Simulation summary

TlMn2Cl6(10-13) surface (space group #162); r2SCAN+U+rVV10 (remark: perhaps lowered by a distortion); surface energy per unit area: 0.27 J/m²
ScInTe3 (space group #160), temperature: 300; Boltzmann equation in the hybrid HSE06+D3 (remark: relaxed again to a volume 9% smaller than its try's); average κ_L at 300 K (HSE06, BTE): 4.30 W/m·K; κ_L along the lowest-κ_L direction (HSE06, 300 K): 2.18 W/m·K; κ_L anisotropy (max/min) at 300 K from the HSE06 phonon BTE: 2.46; average phonon linewidth-to-frequency ratio at 300 K from the Boltzmann transport equation with HSE06: 1.10 %; κ_C/(κ_P + κ_C) at 300 K (phonon BTE, HSE06): 1.09 %
CaAl2O4 (space group #227); HSE06 hybrid DFT; calculated energy band gap: 5.97 eV
ZnGa2GeN4 (space group I-42m); DD-r2SCANH with spin-orbit coupling; calculated energy band gap: 3.43 eV [experiment: ZnGa2GeN4 (alloy, P63mc): band gap = 3.02 eV]
Ca2NiAl4Ge2 (space group I4/mmm); r2SCAN meta-GGA; formation energy: -0.60 eV atom⁻¹
ZrTeS (space group P3m1); HSE06 hybrid DFT; calculated smallest valence-to-conduction band separation at the same k-point: 0.75 eV
VSe (space group #194); r2SCAN meta-GGA; net magnetic moment μ: 0.00 Bohr magnetons per atom
SrGa2As2 (space group #10); r2SCAN meta-GGA; ε(0): 17.4
La2Ni2In (space group #127); r2SCAN meta-GGA; K_0: 67 GPa
PbTiO3 (space group #148); HSE06+D3; net magnetic moment μ: 0.00 Bohr magnetons per atom
MgP2O6 (space group #15); HSE06 hybrid DFT; calculated energy band gap: 7.89 eV
Sr2GeSe4 (space group #40), temperature: 300; GGA-PBEsol; PBEsol phonon thermal conductivity in the c direction at 300 K from the Boltzmann transport equation: 0.59 W/m·K
AgZnGaTe3 (space group #20); r2SCAN+rVV10; calculated smallest valence-to-conduction band separation at the same k-point: 0.98 eV
Cu2Al2Te3S (space group #5); r2SCAN+rVV10; calculated energy band gap: 1.41 eV
HfZr2Si2(310) surface (space group #127); r2SCAN meta-GGA; E_vac − E_F: 3.81 eV
Sc4GeS2 (space group R-3m); r2SCAN+rVV10, for the best-conducting or the mean polarisation (remark: above a zero of ε1 at 0.74 eV that is too damped to count); first plasmon energy E_p (best-conducting or mean polarisation): 17.15 eV
Mo2CoB2 (space group #71); r2SCAN meta-GGA; transport spin polarisation P_t (negative for minority spin): 0.00 %; lowest intraband plasma frequency over all polarization directions: 3.67 eV; largest plasma energy ħω_p along any direction: 4.68 eV; product of bulk resistivity and electron mean free path: 10.8 10⁻¹⁶ Ω m²; product of bulk resistivity and mean free path along the most favourable axis: 9.0 10⁻¹⁶ Ω m²; worst-axis ρλ product: 13.9 10⁻¹⁶ Ω m²
Cu3Au-type TiPt3; r2SCAN meta-GGA; density: 17.44 g/cm³; energy above the convex hull of competing phases: -63 meV atom⁻¹; cohesive energy E_c: 6.35 eV atom⁻¹; density of states at the Fermi level: 0.25 per eV per atom
Ba5YO6 (space group #12); r2SCAN meta-GGA; r2SCAN square-wire resistivity ρ (w = 8 nm, T = 300 K, any SOC correction included): 91.1 μΩ·cm; Drude transport lifetime τ_tr at T = 300 K: 13.0 fs; electrical resistivity due to phonon scattering at 77 K in the Ziman approximation, using r2SCAN with any correction for spin-orbit interaction: 7.97 μΩ·cm; unscreened plasma frequency ω_p from the r²SCAN functional: 2.55 eV; relative increase in electron-phonon resistivity with temperature at 300 K in r²SCAN (spin-orbit correction included, if any): 0.382 % per K; resistivity anisotropy ρ_max/ρ_min (r2SCAN, with any spin-orbit correction): 2.14
Cu2CdO4 (space group #88); derived from AMSET without the carriers' screening of phonons (r2SCAN's bands fitted to HSE06's, with spin-orbit coupling), and from the phonons' Boltzmann equation (r2SCAN+U); maximum p-type thermoelectric figure of merit at 300 K (calculated κ_L): 0.0193
β-AgGaO2; r2SCAN meta-GGA; formation energy: -1.33 eV atom⁻¹
Hg2GeSiP4 (space group #82); r2SCAN+rVV10; r2SCAN phonon thermal conductivity in the a direction at 300 K from Boltzmann transport theory: 2.84 W/m·K; lattice thermal cond. κ_latt ∥ b (T = 300 K, r2SCAN, Boltzmann eq.): 2.84 W/m·K; phonon thermal conductivity along the c axis at 300 K from r2SCAN Boltzmann transport calculations: 2.39 W/m·K; phonon mean free path at which the normalized cumulative κ_L reaches 0.5 (BTE with r2SCAN, T = 300 K): 85.1 nm; directionally averaged lattice thermal conductivity κ_l at 300 K for a monoisotopic composition (Peierls–Boltzmann equation, r2SCAN): 2.75 W/m·K; four-phonon scattering rate of heat-carrying phonons normalized to their total rate at 300 K (Boltzmann equation, r2SCAN functional): 25.2 %
MgB2O4 (space group C2/c); r2SCAN+rVV10; K_0: 174 GPa
Sn2SiTe6 (space group #15); strained cells' levels (r2SCAN, without spin-orbit coupling); deformation potential E_def of the valence band: 2.3 eV